Calculated properties

LuO4W (I41/a); GGA-PBEsol (remark: doubtful: the average over energy may be far from the value at the Fermi level itself, and can even change the other way); density of states within about 0.4 eV of the Fermi level 0.638 states/eV per atom
Mn2NbS4 (C2/m); SevenNet-0 (machine-learned potential); volume 15.8 Å³ per atom
P2S2SiV2 (P-6m2); LAK; formation energy -0.33 eV per atom
Ti2W5 (C2/m), +1.6% uniaxial strain along [010], other dimensions held; r²SCAN; density of states within about 0.2 eV of the Fermi level 0.786 states/eV per atom; energy relative to the unstrained cell 4.711 meV/atom; uniaxial stress, positive in tension 6.269 GPa
Ni2Si5Zr (I4/mmm); GGA-PBEsol; volume 13.5 Å³ per atom
IrLaZn (P-62m); HSE (remark: doubtful: it includes the strain energy of another functional's geometry); formation energy -0.68 eV per atom
Na2Fe2OSe2 (I4/mmm), spins up-down-up-down; GGA-PBEsol; density of states within about 0.4 eV of the Fermi level 0.585 states/eV per atom; largest spin moment on one atom 3.236 μB; energy relative to the parallel start -14.42 meV per Fe atom [lab value: Na2Fe2OSe2 (I4/mmm): ordered moment 3 μB (powder, for Fe, 57Fe Mössbauer hyperfine field extrapolated to 0 K)]
CV2 (Pbcn), +1% uniaxial strain along [100]; r²SCAN; lattice constant a 4.559 Å; lattice constant b 5.719 Å; lattice constant c 5.005 Å; density 5.797 g/cm³; mean distance to the nearest neighbour 2.006 Å; shortest distance from V to its first shell of neighbours 2.006 Å [lab value: CV2 (Pbcn): a = 4.567, b = 5.744, c = 5.026 Å (diffraction, on the paper's own axes); unstrained CV2 (hexagonal, P63/mmc): density 5.75 g/cm³ (theoretical (fully dense))]